Computed values

Formula & Symmetry & System & experimental value & Theory & Remark & Result \\
\hline
Ga4Sr3O9 & No. 35 & (0 1 0) facet & - & DFT-r2SCAN & - & surface energy per unit area 1.37 J m⁻² \\
(C5H5NBr)(BF4) & No. 15 & - & - & DFT-r2SCAN & - & volumetric mass density 1.97 g cm⁻³; energy relative to the most stable decomposition products 164 meV per atom; cohesive energy of the solid 4.83 eV/atom \\
Cd2MgSe3 & No. 44 & - & - & DFT-HSE06 & - & mean atomic volume 28.0 A^3/atom \\
tolovkite (IrSbS) & No. 198 & - & IrSbS (Pca21): volume 18.23 Å³/atom (diffraction) & r2SCAN+D4 & - & mean atomic volume 18.5 A^3/atom \\
AlTi2O5 & Cmcm & - & - & DFT-r2SCAN & - & volumetric mass density 3.88 g cm⁻³; energy relative to the most stable decomposition products 28 meV per atom; cohesive energy of the solid 6.65 eV/atom \\
hedenbergite (FeCaSi2O6) & - & - & bulk modulus 120 GPa (hedenbergite) & r2SCAN+U+rVV10 & - & bulk modulus B0 124 GPa \\
HgPrCsTe3 & No. 63 & - & - & DFT-r2SCAN & - & λ (r2SCAN, 0.1 holes/atom) 0.22; r2SCAN logarithmically averaged phonon energy ħω_log at a doping of 0.1 holes per atom 5.6 meV; r2SCAN-based critical temperature for superconductivity in anisotropic theory under p-type doping of 0.1 holes per atom 0.0 K; r2SCAN-calculated critical temperature for superconductivity at a hole doping level of 0.1 per atom 0.0 K \\
MoTa2Ti & No. 216 & (1 1 1) facet & - & DFT-r2SCAN & - & surface energy per unit area 2.63 J m⁻² \\
Ruddlesden–Popper V3Sr4O10 & - & - & - & DFT-r2SCAN & - & energy width ΔE of the transparent range above the lowest plasmon resonance 1.35 eV; width of the spectral range with hyperbolic behavior 0.14 eV; chroma √(a*² + b*²) 15; perceptual lightness L* 44; a* (redness/greenness) -1; CIE 1976 colour parameter b* -15 \\
delta′-Ti2N & - & - & volume 12.58 Å³/atom (diffraction) & r2SCAN, at 300 K with vibrations & - & V(300 K) from r2SCAN with phonon contributions 12.68 A^3/atom \\
Mn4Fe2Ga3 & P-3m1 & u: 3.0, j: 0.3, double counting: fixed, bands: r2scan, kelvin: 600, wavelength: 5000 & - & r2SCAN+DMFT at 600 K with U = 3 eV, J = 0.3 eV and a fixed double counting & - & paramagnetic gap from the DMFT optics calculation 0.0 eV; R(5000 nm) from DMFT 86 %; DMFT absorption coefficient at 5000 nm 31.3 per μm; DMFT optical spectral weight below 0.5 eV relative to band theory 96 %; solar absorptivity of the planar metal surface from dynamical mean-field theory 39.9 %; daylight transmittance of a 10 nm film of the metal from dynamical mean-field theory 22 % \\
TiDyO3Cl & No. 12 & - & - & DFT-HSE06 & 4f moments left out & net spin moment 0.00 μB/atom \\